Calculated properties

IrSi (No. 62), (101) surface, outer planes as cut: Si/Ir2/Ir2/Si at depths of 0.0/0.2/1.9/2.1 Å, axes: 5.6 × 3.3 × 6.3 Å / r2SCAN+rVV10//rev-vdW-DF2 (remark: not checked against measurements) / E_vac − E_F: 4.97 eV; vs experimental value: IrSi (Pnma): work function 5.08 eV (photoemission in UHV)
gas-phase dissociation Et2S2 → CH3CH2SS + C2H5, parent molecule: diethyl disulfide / B2GP-PLYP-D3(BJ)//ωB97X-D3(BJ) (remark: not checked against measurements) / bond dissociation energy (BDE) at 0 K: 2.37 eV